DFT results

PBE run on TiNbSi₄ (space group No. 22) finished: a-axis lattice constant = 4.818 Å, unit-cell parameter b = 8.331 Å, cell parameter along the c axis = 8.638 Å
PBEsol run on ordered Mg₀.₁₂₅Zn₀.₈₇₅O (space group No. 38), Ag substituting for Zn (site 3 of 4), on 1 of 14 sublattice sites finished: a-axis lattice constant = 3.230 Å, unit-cell parameter b = 12.90 Å, cell parameter along the c axis = 9.196 Å, mean dopant–neighbour distance over the 4 closest atoms = 2.192 Å, ΔV_atom/V_atom = 1.665 %
PBE run on Co (space group Fm-3m) finished: a-axis lattice constant = 3.516 Å, mass per unit volume = 9.006 g/cm^3, average distance from each atom to its closest neighbor = 2.486 Å, average distance between Co and its 12 nearest neighbours = 2.486 Å [expt.: a = 3.54 Å (fcc, 298 K), density = 8.79 g/cm³ (cubic, X-ray)]
PBEsol run on AgGaSeTe (space group No. 156) finished: a-axis lattice constant = 3.841 Å, cell parameter along the c axis = 6.877 Å, mass per unit volume = 7.262 g/cm^3, average distance from each atom to its closest neighbor = 2.754 Å, minimum nearest-neighbour distance = 2.668 Å
PBEsol run on Cu₆SeS₅ (space group No. 156) finished: a-axis lattice constant = 3.764 Å, cell parameter along the c axis = 16.41 Å
PBE run on FeB₄ (space group No. 58) finished: a-axis lattice constant = 4.521 Å, unit-cell parameter b = 5.282 Å, cell parameter along the c axis = 3.006 Å [expt.: a = 4.579, b = 5.298, c = 2.999 Å (orthorhombic Pnnm, single crystal X-ray diffraction, on the paper's own axes)]
PBE+D3(BJ) run on Bi₂Sb₂Se₃Te₃ (space group No. 6) finished: a-axis lattice constant = 7.287 Å, unit-cell parameter b = 4.203 Å, cell parameter along the c axis = 10.03 Å, mass per unit volume = 7.130 g/cm^3, average distance from each atom to its closest neighbor = 2.945 Å, cell angle beta (conventional cell) = 103.7 degrees
PBEsol run on Ge₂Si₅ (space group No. 1) finished: a-axis lattice constant = 3.897 Å, unit-cell parameter b = 6.740 Å, cell parameter along the c axis = 11.68 Å
PBEsol run on TiO₂ (space group No. 141), In substituting for Ti, (001)-oriented, in-plane biaxial strain of +2.4%, 1 of 8 sites doped finished: a-axis lattice constant = 6.042 Å, cell parameter along the c axis = 8.328 Å, mean dopant–neighbour distance over the 4 closest atoms = 2.020 Å, ΔV_atom/V_atom = 3.777 %
PBEsol run on ScGaAlN3 (space group I4mm), S substituting for N (next to 1 Al, 1 Ga and 4 Sc), under -2% of biaxial strain in the (001) plane, 6.67% S finished: a-axis lattice constant = 2.987 Å, cell parameter along the c axis = 13.57 Å, mean dopant–neighbour distance over the 6 closest atoms = 2.354 Å, ΔV_atom/V_atom = 5.587 %
PBE+D3(BJ) run on ordered W₀.₅Mo₀.₅S₂ (space group No. 187), As substituting for S (next to 3 W), doped with 25% arsenic and biaxially strained by -3% in the (0001) plane finished: a-axis lattice constant = 3.056 Å, cell parameter along the c axis = 12.68 Å, mean dopant–neighbour distance over the 3 closest atoms = 2.678 Å, ΔV_atom/V_atom = 3.738 %
PBE run on ScInGa₂O₆ (space group No. 146), Sn substituting for Ga (site 2 of 2), 12.5% Sn-doped finished: a-axis lattice constant = 5.324 Å, cell parameter along the c axis = 14.21 Å, mean dopant–neighbour distance over the 6 closest atoms = 2.150 Å, ΔV_atom/V_atom = 2.530 %
r2SCAN run on ordered Mg₀.₅Zn₀.₅O (space group No. 8) finished: a-axis lattice constant = 21.36 Å, unit-cell parameter b = 3.264 Å, cell parameter along the c axis = 5.617 Å, cell angle beta (conventional cell) = 105.1 degrees
PBE run on Li₈HfO₆ (space group No. 148), N substituting for O, 8.33% N-doped finished: a-axis lattice constant = 5.511 Å, cell parameter along the c axis = 15.57 Å, mean dopant–neighbour distance over the 6 closest atoms = 2.097 Å, ΔV_atom/V_atom = 1.448 %
r2SCAN run on Ga₃Al₂AsSb₄ (space group No. 44) finished: a-axis lattice constant = 4.293 Å, unit-cell parameter b = 4.298 Å, cell parameter along the c axis = 30.11 Å, mass per unit volume = 4.933 g/cm^3, average distance from each atom to its closest neighbor = 2.609 Å, minimum nearest-neighbour distance = 2.521 Å
PBE run on MgHgZn2Te4 (space group P-4m2), V substituting for Zn, 1 in 8 finished: a-axis lattice constant = 4.520 Å, cell parameter along the c axis = 12.79 Å, mean dopant–neighbour distance over the 4 closest atoms = 2.704 Å, ΔV_atom/V_atom = 0.498 %
PBE run on CdInGaSe₄ (space group No. 82) finished: a-axis lattice constant = 5.858 Å, cell parameter along the c axis = 11.57 Å
PBE run on Sc₂TaNbO₈ (space group No. 3) finished: a-axis lattice constant = 4.837 Å, unit-cell parameter b = 5.750 Å, cell parameter along the c axis = 5.137 Å
LDA run on In₅GaN₃As₃ (space group No. 157), Ge substituting for In (3-fold site), 6.67% Ge-doped finished: a-axis lattice constant = 6.499 Å, cell parameter along the c axis = 6.483 Å, mean dopant–neighbour distance over the 3 closest atoms = 2.467 Å, ΔV_atom/V_atom = -0.267 %
PBE run on Co₄C (space group No. 221) finished: a-axis lattice constant = 3.728 Å, mass per unit volume = 7.940 g/cm^3, average distance from each atom to its closest neighbor = 2.018 Å, average distance between Co and its 2 nearest neighbours = 2.057 Å
PBEsol run on ordered Si₀.₅Ge₀.₂₅Sn₀.₂₅ (space group No. 160), Sb substituting for Sn, on 1 of 7 sublattice sites finished: a-axis lattice constant = 4.066 Å, cell parameter along the c axis = 20.06 Å, mean dopant–neighbour distance over the 4 closest atoms = 2.607 Å, ΔV_atom/V_atom = -0.075 %
PBEsol run on GeSiC2 (space group R3m) finished: a-axis lattice constant = 3.155 Å, cell parameter along the c axis = 15.46 Å, mass per unit volume = 4.662 g/cm^3, average distance from each atom to its closest neighbor = 1.905 Å, closest contact distance among atoms other than hydrogen = 1.877 Å
PBEsol run on Fe₂Co₃Ag₃ (space group No. 99), Ni substituting for Fe (4-fold site), 25% Ni-doped finished: a-axis lattice constant = 3.794 Å, cell parameter along the c axis = 7.240 Å, mean dopant–neighbour distance over the 4 closest atoms = 2.399 Å, ΔV_atom/V_atom = -0.513 %
PBE run on HfTiN (space group Pmn21) finished: a-axis lattice constant = 3.151 Å, unit-cell parameter b = 5.213 Å, cell parameter along the c axis = 5.116 Å, mass per unit volume = 9.501 g/cm^3, average distance from each atom to its closest neighbor = 2.145 Å, minimum nearest-neighbour distance = 2.104 Å